NbV4Rh (space group F-43m, No. 216) by PET-OMat-S (machine-learned potential) -> volume 14 Å³/atom
Sc6WO12 (space group R-3), -1.2% biaxial strain in the (0001) plane by HSE06 -> volume 11 Å³/atom [measured: unstrained Sc6WO12 (R-3): volume 11.66 Å³/atom (diffraction)]
Bi5SbS4Te5 (space group P3m1) by HSE06+D3 -> volume 30 Å³/atom
dimorphite (As4S3), under biaxial strain of -0.5% in the (001) plane by r2SCAN+D3(BJ) -> volume 26 Å³/atom [measured: unstrained As4S3 (Pnma): volume 26.28 Å³/atom (diffraction)]
NbCu7 (space group Fm-3m, No. 225), under biaxial strain of +0.8% in the (001) plane by PBEsol -> volume 12 Å³/atom
Li2Ba2PBi (space group P-6m2, No. 187) by PBEsol -> volume 28 Å³/atom
ordered Mg0.5Zn0.5Se (space group P3m1, No. 156) by PET-MAD-S 1.6+D3(BJ) (machine-learned potential) -> volume 24 Å³/atom
ordered Cd0.5Zn0.5Te (space group Amm2, No. 38) by AM05 -> volume 27 Å³/atom
Zr6NO (space group R-3) by HSE06 -> volume 18 Å³/atom
RbHgBr3 (space group Pm-3m, No. 221) by PET-OMAD-S (machine-learned potential) -> volume 33 Å³/atom
Pd3InSn2Sb6 (space group R-3) by r2SCAN -> volume 25 Å³/atom
BNH5Br (space group Cmc2_1, No. 36) by SevenNet-l3i5+D3(BJ) (machine-learned potential) -> volume 10 Å³/atom
Y2TaNbO8 (space group P2) by OFR2 -> volume 12 Å³/atom
C4O2Se4 (space group P21/c), at 6 GPa by HSE06+D3 -> volume 15 Å³/atom
TiCo4Cu (space group F-43m, No. 216) by rev-vdW-DF2 -> volume 12 Å³/atom
HgCd4SeTe4 (space group Cm), at 4.5 GPa by HSE06 -> volume 31 Å³/atom
Cu2CdGeTe4 (space group I-4, No. 82) by MACE-MPA-0+D3(BJ) (machine-learned potential) -> volume 28 Å³/atom
CSe2 (space group R-3c, No. 167) by r2SCAN+D3(BJ) -> volume 29 Å³/atom
Li3Y3Pd2PtSi3 (space group Imm2) by PET-OMAD-S (machine-learned potential) -> volume 16 Å³/atom
gaspéite (NiCO3), uniaxially strained by -1% along [1-100] by MACE-MPA-0 (machine-learned potential) (remark: not the ground state) -> volume 9 Å³/atom [measured: unstrained NiCO3 (R-3c): volume 8.98 Å³/atom (diffraction)]
α-Ti by r2SCAN -> volume 17 Å³/atom [measured: volume 17.66 Å³/atom (diffraction)]
Sr2YO3F (space group P4/nmm, No. 129) by r2SCAN -> volume 17 Å³/atom
SbTeSe4 (space group C2/c, No. 15) by rev-vdW-DF2 -> volume 27 Å³/atom
alpha-Fe by SCAN -> volume 12 Å³/atom [measured: volume 11.70 Å³/atom (8 K, diffraction)]
MgCd2Zn4Te7 (space group R3m) by PET-OMat-S+D3(BJ) (machine-learned potential) -> volume 31 Å³/atom
Ta2Nb2MoP5 (space group P-6m2, No. 187), uniaxially strained by -2.25% along [11-20] by r2SCAN -> volume 15 Å³/atom
MgSnZnSe3 (space group P3m1, No. 156) by r2SCAN -> volume 22 Å³/atom
MnGe (space group P6/mmm, No. 191) by r2SCAN -> volume 15 Å³/atom
ordered Cd0.5Zn0.5S0.5Se0.5 (space group P6_3mc, No. 186) by PET-OMat-S (machine-learned potential) -> volume 25 Å³/atom
MgCa (space group Pm-3m, No. 221) by TPSS -> volume 31 Å³/atom
WIr2Co (space group Ama2, No. 40) by MACE-MPA-0 (machine-learned potential) -> volume 14 Å³/atom
GeBr4 (space group C2/c), at 8 GPa by PET-OMat-S+D3(BJ) (machine-learned potential) -> volume 24 Å³/atom [measured: GeBr4 (P21/c) at ambient pressure: volume 34.68 Å³/atom (93 K, diffraction)]